DFT results

Crystal	Space group	Method	Remark	Formation energy [eV/atom]	measured
ScBr<sub>2</sub>Cl	P1	DFT-LDA	-	-2.25	-
MnHfF6	P-1	DFT (r2SCAN)	-	-3.64	-
Al<sub>3</sub>B<sub>2</sub>As<sub>5</sub>	Imm2	r²SCAN+rVV10	-	-0.24	-
Pb<sub>2</sub>Sn<sub>2</sub>HgS<sub>5</sub>	Cm	hybrid DFT (HSE06)	-	-0.38	-
BaSb<sub>2</sub>O<sub>6</sub> (barium antimonate)	Pbam	LAK	doubtful: it includes the strain energy of another functional's geometry	-2.14	-
Ba3SrPt4Ni4	Pmm2	DFT-LDA	doubtful: it includes the strain energy of another functional's geometry	-0.43	-
HfPtNi<sub>2</sub>	P4/mmm	MS2	doubtful: it includes the strain energy of another functional's geometry	-0.70	-
KNaN<sub>2</sub>Cl	C2/m	DFT (PBEsol)	-	-0.80	-
YTi<sub>2</sub>InC	P4/mmm	DFT (r2SCAN)	-	-0.55	-
Pb<sub>2</sub>HgZn<sub>3</sub>O<sub>6</sub>	P3m1	DFT (PBEsol)	-	-0.97	-
Mo<sub>2</sub>RhNi	Pmmm	DFT-LDA	-	-0.12	-
BaIn2TeSe3	C2	r²SCAN+SOC	-	-1.16	-
MgTiO<sub>3</sub> (magnesium metatitanate)	Cmcm	DFT-LDA	-	-3.26	MgTiO3 (R-3): formation enthalpy = -3.26 eV/atom (298 K, Kubaschewski's thermochemical tables)
MgCd3As8	C222	optB88-vdW	doubtful: it includes the strain energy of another functional's geometry	-0.12	-
BaAl	Cmcm	DFT (PBEsol)	-	-0.12	-
YCuSTe	R-3m	hybrid DFT (HSE06)	-	-1.37	-